Calculated properties

Formula	Theory	Calculated electronic band gap [eV]	observed
post-perovskite CaSnO3	DD-RSH-CAM	5.53	CaSnO3 (Pnma): optical gap 4.44 eV (at an unstated temperature)